First-principles data

- V3W3Sb2 (R32, No. 155): r2SCAN meta-GGA volume 15.7 Å³/atom
- RbGdSeS (P2/m): LDA+U+SOC hole mass (harmonic mean over directions) 0.407 m_e, largest spin moment on one atom 6.834 μB, largest orbital moment on one atom, in size 0.013 μB
- Ag3In5 (Cm): r2SCAN meta-GGA formation energy 0.02 eV/atom
- Rh2CoGe (I4/mmm, No. 139), with the lattice vectors of Rh2CoSn: DFT (PBEsol) magnetic moment 0.58 μB/atom
- ScAuPd4 (F-43m, No. 216): HISS volume 16.6 Å³/atom
- ZrTi2PdNi3P4 (Pm, No. 6), +3% equibiaxial strain in (001): r2SCAN meta-GGA longest distance from Zr to its first shell of neighbours 2.977 Å, strain normal to the (001) plane -2.172 %
- TiRhCoCu (Pmmm, No. 47): DFT-LDA magnetic moment 0.14 μB/atom
- MnP-type nickel monosilicide, +4.5% [001]/[010] shear strain: MACE-MPA-0 (machine-learned potential) energy relative to the unstrained cell 8.147 meV/atom, shear stress 4.770 GPa
- MAX-phase Cr2GaN: DFT (PBEsol) density of states within about 0.2 eV of the Fermi level 1.003 states/eV per atom, spin polarisation near the Fermi level 10.53 %, largest spin moment on one atom 0.322 μB [experiment: ordered moment = 1.56 μB (for Cr, 6 K, neutron powder diffraction)]
- cesium iodate (R3m, No. 160), -2.4% equibiaxial strain in (0001): BLYP lowest optical phonon at the zone centre (negative if imaginary) 66.30 cm⁻¹
- LiAg2SbSe4 (P-42m, No. 111): AM05 electron effective mass 0.74 m_e
- ordered NaZnGe0.5Sn0.5 (P-6m2, No. 187): DFT (PBEsol) (remark: doubtful) density of states within about 0.2 eV of the Fermi level 0.357 states/eV per atom
- BaAu2AlGa (Pmm2), +2.4% shear strain between [010] and [001]: DFT (PBEsol) density of states within about 0.2 eV of the Fermi level 0.578 states/eV per atom, energy relative to the unstrained cell 0.968 meV/atom, shear stress 0.596 GPa
- CaNiO3 (Pm-3m): DFT (PBEsol) (remark: doubtful) magnetic moment 0.16 μB/atom
- Rb2CdSnTe4 (I-42m, No. 121): r2SCAN meta-GGA bulk modulus 17 GPa
- rhombohedral BiAlO3 (R3c, No. 161): HSE06 hybrid DFT volume 11.1 Å³/atom